Simulation summary

| Compound | Symmetry | System | Method | Remark | Result | expt. |
|---|---|---|---|---|---|---|
| monoclinic ordered Sn0.5Si0.5Ge4C | Cm | +1.6% biaxial (010) strain at constant perpendicular cell length | DFT (PBE) | - | DOS within ~0.4 eV of E_F 0.104 states/eV per atom | - |
| tetragonal MgCu2SnTe4 | I-4 | - | PET-MAD-S 1.6 (machine-learned potential) | - | formation energy -0.40 eV per atom | - |
| Mo2S2TeSe | P3m1 | +1% uniaxial strain along [11-20], other dimensions held | rev-vdW-DF2 | - | average nearest-neighbor distance 2.492 Å; shortest bond length from Te to its first coordination sphere 2.713 Å; largest Te–ligand distance in the first coordination shell 2.720 Å | - |
| hexagonal MgMn6Sn6 | P6/mmm | FM | revPBE | - | DOS within ~0.4 eV of E_F 0.585 states/eV per atom; near-E_F spin polarization -30.09 %; largest atomic spin magnetic moment 2.408 Bohr magnetons | MgMn6Sn6 (P6/mmm): ordered moment 2.29 μB (single crystal, for Mn, 5 K, single-crystal neutron diffraction) |
| hexagonal TiReS4 | P-6m2 | - | PET-OMat-S (machine-learned potential) | doubtful: it includes the strain energy of another functional's geometry | formation energy -0.71 eV per atom | - |
| TiPt2NiSi4 | Pm | +2% uniaxial strain along [010], other dimensions held | DFT (LDA) | - | theoretical band gap E_g 0.00 eV | - |
| trigonal ordered In0.5Ga0.5P0.5As0.5 | P3m1 | (0001) in-plane biaxial strain of +2.4% | PET-OMAD-S (machine-learned potential) | - | lowest zone-centre optic mode frequency (negative when imaginary) 53.29 cm-1 | - |
| MoReS3Se | - | sheet, +1% biaxial strain in its plane | MACE-MPA-0 (machine-learned potential) | - | energy relative to the unstrained structure 3.640 meV/atom; average in-plane stress (tensile positive) 1.879 N/m | - |
| CoBrCl | - | 2D slab, ε_biax = +0.5% in plane | DFT (PBEsol) | - | average nearest-neighbor distance 2.437 Å; out-of-plane distance between the outermost atoms 2.972 Å; shortest bond length from Cl to its first coordination sphere 2.386 Å; largest Cl–ligand distance in the first coordination shell 2.405 Å | - |
| trigonal WSiC2 | P3m1 | - | DFT (PBEsol) | - | K_0 244 GPa | - |
| monoclinic ordered PbS0.375Se0.625 | Pm | +1.6% biaxial (001) strain at constant perpendicular cell length | DFT (PBEsol) | - | conduction-band effective mass 0.12 m_0 | - |
| PdAs2 | C2/c | - | PET-OMat-S (machine-learned potential) | - | volume per atom 20.5 Å^3/atom | PdAs2 (Pa-3): volume 17.87 Å³/atom (diffraction) |
| tetragonal ordered Hf0.5Zr0.5N | P4/nmm | +2% biaxial (001) strain at constant perpendicular cell length | DFT (PBE) | - | average nearest-neighbor distance 2.262 Å; shortest bond length from Hf to its first coordination sphere 2.239 Å; largest Hf–ligand distance in the first coordination shell 2.328 Å | - |
| orthorhombic ordered Sr0.5Ba0.5TiO3 | Amm2 | - | SevenNet-0+D3(BJ) (machine-learned potential) | - | volume per atom 12.6 Å^3/atom | - |
| CoAgAl2 | P4/mmm | -1.2% biaxial strain in the (001) plane | DFT (PBEsol) | - | ε_⊥ (normal to the (001) plane) 1.990 % | - |
| monoclinic Hf2Nb3CN4 | Cm | - | PET-MAD-S 1.6 (machine-learned potential) | - | K_0 241 GPa | - |
| orthorhombic PtMo3Te8 | Pmm2 | - | SCAN | doubtful: it includes the strain energy of another functional's geometry | formation energy -0.16 eV per atom | - |
| tetragonal La3ScIn4 | I4mm | - | DFT (PBE) | - | volume per atom 29.2 Å^3/atom | - |
| hexagonal PdGe | P6_3/mmc | initialized in the NiAs-type phase | DFT (PBE) | - | volume per atom 17.3 Å^3/atom | PdGe (Pnma): volume 15.75 Å³/atom (diffraction) |
| tetragonal ordered Na0.5Li0.5H | P4/mmm | - | PET-OMAD-S+D3(BJ) (machine-learned potential) | - | lowest zone-centre optic mode frequency (negative when imaginary) -118.8 cm-1 | - |
| α-Ta | - | at a pressure of 6 GPa | DFT (r2SCAN) | - | DOS within ~0.2 eV of E_F 1.226 states/eV per atom; mean Fermi velocity ⟨v_F⟩ 6.340 10⁵ m/s | - |
| orthorhombic ordered Sn0.125Si0.875 | Amm2 | (001) in-plane biaxial strain of +1% | DFT (r2SCAN) | - | volume per atom 22.0 Å^3/atom | - |
| orthorhombic LiAgGeO3 | Pmm2 | - | PBE0@PBE | - | theoretical band gap E_g 2.66 eV | - |
| Se5Te | C2 | - | PBE+D3(BJ) | doubtful: the gap is so narrow that the bands may be inverted | conduction-band effective mass 0.06 m_0 | - |